{"compound": "trigonal SrCd2Si2", "space_group": "P-3m1", "method": "PBE", "average volume per atom [Å³ per atom]": 25.7}
{"compound": "CdZnSe2", "space_group": "P-4m2", "system": "at 4 GPa", "observed": "CdZnSe2 (alloy, F-43m) at ambient pressure: band gap 2.1 eV (experimental value quoted from Adachi's 2009 compilation)", "method": "PBEsol", "theoretical band gap [eV]": 0.88}
{"compound": "tetragonal SrC2", "space_group": "I4/mmm", "system": "uniaxially strained by -1% along [110]", "method": "CHGNet 0.3.0 (machine-learned potential)", "energy difference ΔE with respect to the unstrained lattice [meV atom⁻¹]": 0.441, "uniaxial normal stress (compression negative) [GPa]": -0.781}
{"compound": "ilmenite-type MgGeO3", "system": "at a pressure of 4 GPa", "observed": "MgGeO3 (ilmenite structure, R-3) at ambient pressure: longitudinal speed of sound 7.97 km/s (polycrystal), transverse speed of sound 4.21 km/s (polycrystal)", "method": "PET-OMAD-S (machine-learned potential)", "elastic stiffness constant C44 [GPa]": 89.34, "νH": 0.277, "longitudinal acoustic velocity (polycrystalline average) [km/s]": 8.046, "polycrystalline transverse sound velocity [km/s]": 4.466, "Debye temperature ΘD from the average sound velocity [K]": 697.4}
{"compound": "hexagonal TiWCo6", "space_group": "P-6m2", "method": "PBEsol", "lowest ω_opt(Γ) (< 0 if imaginary) [1/cm]": 132.3, "ρab (phonon-limited, 300 K) [μΩ cm]": 14.61, "phonon contribution to the c-axis resistivity at 300 K [μΩ cm]": 10.81, "e-ph coupling constant": 0.203, "electron mean free path at 300 K [nm]": 8.126}
{"compound": "AlSb", "system": "+1.5% (001) biaxial strain", "observed": "unstrained AlSb (F-43m): longitudinal speed of sound 4.85 km/s (298 K), transverse speed of sound 2.84 km/s, Debye temperature 292 K", "method": "PBEsol", "longitudinal acoustic velocity (polycrystalline average) [km/s]": 4.622, "polycrystalline transverse sound velocity [km/s]": 2.632, "Debye temperature ΘD from the average sound velocity [K]": 281.6}
{"compound": "tetragonal ZrTaC2", "space_group": "P4/mmm", "method": "LDA", "formation enthalpy [eV per atom]": -0.82}
{"compound": "ω-Ti", "system": "+0.75% shear deformation between [11-20] and [0001]", "observed": "unstrained Ti (P63/mmc): plasma energy 2.52 eV (Drude fit by eye to infrared optical constants)", "method": "PBEsol", "density of states within about 0.2 eV of the Fermi energy [states/eV per atom]": 0.963, "mean carrier speed at the Fermi energy [10⁵ m/s]": 2.293, "directionally averaged bare plasma frequency [eV]": 3.244, "directionally averaged resistivity–mean free path product [10⁻¹⁶ Ω m²]": 13.94, "energy difference ΔE with respect to the unstrained lattice [meV atom⁻¹]": 0.162, "shear stress [GPa]": 0.419}
{"compound": "trigonal HfZr2CN2", "space_group": "P3m1", "method": "PBEsol", "ab-plane ρ × λ [10⁻¹⁶ Ω m²]": 8.612, "c-axis resistivity–mean free path product [10⁻¹⁶ Ω m²]": 9.465, "νH": 0.227, "longitudinal acoustic velocity (polycrystalline average) [km/s]": 7.309, "polycrystalline transverse sound velocity [km/s]": 4.345, "Debye temperature ΘD from the average sound velocity [K]": 626.0}
{"compound": "cubic Sr3PbTe4", "space_group": "Pm-3m", "method": "PBEsol", "electron effective mass m* [m_0]": 0.14}
{"compound": "A15 V3Ir", "observed": "volume 13.70 Å³/atom (diffraction)", "method": "CHGNet 0.3.0 (machine-learned potential)", "average volume per atom [Å³ per atom]": 13.7}
{"compound": "δ′-LiAl3", "method": "WC", "theoretical band gap [eV]": 0.00}
{"compound": "cubic Li3Si", "space_group": "Pm-3m", "method": "PBE", "density of states within about 0.2 eV of the Fermi energy [states/eV per atom]": 0.528, "mean carrier speed at the Fermi energy [10⁵ m/s]": 6.493}
{"compound": "c-BAs", "observed": "volume 13.63 Å³/atom (diffraction)", "method": "PET-MAD-S 1.6+D3(BJ) (machine-learned potential)", "average volume per atom [Å³ per atom]": 13.5}
{"compound": "AuCu3-type YIn3", "space_group": "Pm-3m", "system": "+1.5% biaxial strain in the (001) plane", "observed": "unstrained YIn3 (Pm-3m): volume 24.33 Å³/atom (diffraction)", "method": "PET-MAD-S 1.6 (machine-learned potential)", "average volume per atom [Å³ per atom]": 24.9}
{"compound": "cubic V3NbN4", "space_group": "Pm-3m", "method": "PBE", "formation enthalpy [eV per atom]": -0.96}